[r²SCAN] AlGeP [P3m1]: rigidity modulus = 52.7 GPa, tensile modulus = 130 GPa, ν = 0.24, theoretical density = 3.38 g/cm^3, bulk modulus = 83.0 GPa, universal elastic anisotropy (A_U) = 0.44
[r²SCAN] CuAgAuZn [I-4m2]: rigidity modulus = 25.8 GPa, tensile modulus = 72.6 GPa, ν = 0.41, theoretical density = 12 g/cm^3, bulk modulus = 130 GPa, universal elastic anisotropy (A_U) = 12
[r²SCAN] CrPd6Cu [P4/mmm]: rigidity modulus = 56.2 GPa, tensile modulus = 152 GPa, ν = 0.35, theoretical density = 10.8 g/cm^3, bulk modulus = 173 GPa, universal elastic anisotropy (A_U) = 0.94
[r2SCAN+rVV10] La3MnAlSe7 [P6_3]: rigidity modulus = 25.8 GPa, tensile modulus = 66.8 GPa, ν = 0.29, theoretical density = 5.68 g/cm^3, bulk modulus = 53.6 GPa, universal elastic anisotropy (A_U) = 1.1
[r²SCAN] Mg7Ga [I4/mmm]: rigidity modulus = 23.5 GPa, tensile modulus = 59.6 GPa, ν = 0.27, theoretical density = 2.33 g/cm^3, bulk modulus = 42.5 GPa, universal elastic anisotropy (A_U) = 0.41
[r²SCAN] HoAgSe2 [P212121]: rigidity modulus = 25.0 GPa, tensile modulus = 65.7 GPa, ν = 0.31, theoretical density = 7.28 g/cm^3, bulk modulus = 57.9 GPa, universal elastic anisotropy (A_U) = 0.12 [experiment: density 7.17 g/cm³ (orthorhombic, AgErSe2 type, X-ray)]
[r²SCAN] LaRuRhGa2 [I-4m2]: rigidity modulus = 39.8 GPa, tensile modulus = 107 GPa, ν = 0.34, theoretical density = 8.52 g/cm^3, bulk modulus = 113 GPa, universal elastic anisotropy (A_U) = 0.66
[r²SCAN] FeRh6Al5 [Cmmm]: rigidity modulus = 112 GPa, tensile modulus = 287 GPa, ν = 0.28, theoretical density = 8.45 g/cm^3, bulk modulus = 215 GPa, universal elastic anisotropy (A_U) = 0.05
[r²SCAN] V2Ru3 [I4/mmm]: rigidity modulus = 108 GPa, tensile modulus = 284 GPa, ν = 0.32, theoretical density = 9.91 g/cm^3, bulk modulus = 260 GPa, universal elastic anisotropy (A_U) = 0.03
[r²SCAN] AlHf4N3 [P6_3/mmc]: rigidity modulus = 135 GPa, tensile modulus = 333 GPa, ν = 0.23, theoretical density = 11.9 g/cm^3, bulk modulus = 205 GPa, universal elastic anisotropy (A_U) = 0.11
[r²SCAN] Pd2NiSn [P4/mmm]: rigidity modulus = 67.7 GPa, tensile modulus = 179 GPa, ν = 0.33, theoretical density = 10.8 g/cm^3, bulk modulus = 172 GPa, universal elastic anisotropy (A_U) = 0.37
[r2SCAN+U] spinel MgFe2O4: rigidity modulus = 74.0 GPa, tensile modulus = 194 GPa, ν = 0.31, theoretical density = 4.38 g/cm^3, bulk modulus = 174 GPa, universal elastic anisotropy (A_U) = 0.66 [experiment: density 4.52 g/cm³ (cubic), bulk modulus 182 GPa (inverse spinel, powder); MgFe2O4 (alloy, Fd-3m): shear modulus 80.1 GPa (ultrasonics at 300 MPa)]
[r²SCAN] Ca3Cu6Zn2 [Im-3m]: rigidity modulus = 28.5 GPa, tensile modulus = 74.9 GPa, ν = 0.31, theoretical density = 5.49 g/cm^3, bulk modulus = 66.9 GPa, universal elastic anisotropy (A_U) = 0.02
[r²SCAN] Zr6NiP2 [P-62m]: rigidity modulus = 74.5 GPa, tensile modulus = 189 GPa, ν = 0.27, theoretical density = 6.60 g/cm^3, bulk modulus = 135 GPa, universal elastic anisotropy (A_U) = 0.06
[r²SCAN] NbRu2Au [P4/mmm]: rigidity modulus = 147 GPa, tensile modulus = 372 GPa, ν = 0.27, theoretical density = 13.5 g/cm^3, bulk modulus = 264 GPa, universal elastic anisotropy (A_U) = 0.54
[r²SCAN] Y2WIr3 [P63/mmc]: rigidity modulus = 81.8 GPa, tensile modulus = 216 GPa, ν = 0.32, theoretical density = 14.2 g/cm^3, bulk modulus = 203 GPa, universal elastic anisotropy (A_U) = 0.55